Simulation summary

Zr5TaGe4 [P4/m] by DFT-r2SCAN => theoretical band-gap energy 0.0 eV
Mg4NiO5 [C2/m], all spins aligned parallel by DFT-HSE06 => theoretical band-gap energy 5.2 eV
URuGa5 [P4/mmm] by HSEsol (remark: not the ground state) => theoretical band-gap energy 0.0 eV
ordered In2S0.5Te2.5 [C2/m] by DFT-PBEsol => theoretical band-gap energy 0.0 eV
CoAg2Al2 [R3m], antiferromagnetic order between adjacent (11-20) planes by DFT-PBEsol => theoretical band-gap energy 0.0 eV
Cd3Be2Se5 [Imm2] by DFT-HSE06 => theoretical band-gap energy 2.1 eV
MgSc2Ge2 [P4/mbm] by DFT-r2SCAN => theoretical band-gap energy 0.0 eV
C24H28N2O4 [C2/c] by SCAN0 => theoretical band-gap energy 3.2 eV
RuGaCl6 [R-3], +1.5% (0001) biaxial strain by DFT-PBEsol => theoretical band-gap energy 0.0 eV
BaSc4Ga5 [P4/mmm] by DFT-HSE06 => theoretical band-gap energy 0.0 eV
Mg3Y4Co2 [P2/m], -1.5% uniaxial deformation along [100] by PBEsol+DMFT => theoretical band-gap energy 0.0 eV
La4Ti3O12 [R-3] by evGW@r²SCAN => theoretical band-gap energy 5.6 eV; vs observed: band gap = 3.95 eV (powder, diffuse reflectance onset)
2H-ScCuO2, under +3% shear between [11-20] and [1-100] by DFT-HSE06 => theoretical band-gap energy 3.7 eV; vs observed: unstrained ScCuO2 (phase not stated): optical gap = 3.3 eV
CsTaAs2O8 [C2/m], +1% biaxial strain in the (010) plane, other dimensions held by DFT-r2SCAN => theoretical band-gap energy 3.6 eV
Co2PdFe4 [I4mm], +1.6% biaxial strain in the (110) plane by DFT-HSE06 => theoretical band-gap energy 0.0 eV
TlAlO2 [Ima2], constrained to the TlGaO2 lattice by r²SCANh => theoretical band-gap energy 3.8 eV
Zr2C3 [Cmcm] by r²SCAN+rVV10 => theoretical band-gap energy 0.0 eV
Cs2NaYbI6 [Fm-3m] by DFT-PBEsol (remark: doubtful: two programs disagree under PBEsol; 4f levels left out) => theoretical band-gap energy 3.3 eV
TaFeSb [P63mc] by r²SCAN+SOC (remark: doubtful: the gap is so narrow that the bands may be crossed or inverted) => theoretical band-gap energy 0.1 eV; vs observed: TaFeSb (F-43m): band gap = 0.53 eV (room-temperature FTIR reflectance)
carbon dioxide-III, pressurized to 4 GPa by HSE06+D3 (remark: doubtful: two programs disagree under rVV10) => theoretical band-gap energy 8.6 eV
Ag5Zn4Al [P4/mmm] by DFT-HSE06 => theoretical band-gap energy 0.0 eV
Mg2GdAg [I4/mmm], pressurized to 1.5 GPa by PBEsol+U => theoretical band-gap energy 0.0 eV
Pb4HgO5 [I4/m] by PBEsol+SOC => theoretical band-gap energy 0.8 eV
InGa4AlN6 [P3], -1% uniaxial strain along [0001] by WC => theoretical band-gap energy 1.7 eV
BaAl2GeO6 [R-3] by DD-r²SCANH => theoretical band-gap energy 7.1 eV
hafnium(IV) sulfide (HfS2) [P-3m1], constrained to the HfSe2 lattice by DFT-HSE06 => theoretical band-gap energy 2.3 eV; vs observed: unstrained HfS2 (P-3m1): band gap = 2.06 eV (20 K, transmittance and thermoreflectance)
ScZnGaO4 [R3m] by DFT-r2SCAN => theoretical band-gap energy 2.9 eV
PbZn5Se4Te2 [P3m1] by B3LYP => theoretical band-gap energy 1.0 eV
HfPt8 [I4/mmm] by r²SCAN-L => theoretical band-gap energy 0.0 eV
PtPd3Ni4 [I4/mmm], +1.5% biaxial strain in the (001) plane by TM => theoretical band-gap energy 0.0 eV
dialuminium titanium pentaoxide (Al2TiO5) [Pnnm], +2% (010) biaxial strain by DFT-HSE06 => theoretical band-gap energy 5.6 eV
phenyl cyanide (C7H5N) [Pc] by HSE06+D3 => theoretical band-gap energy 4.6 eV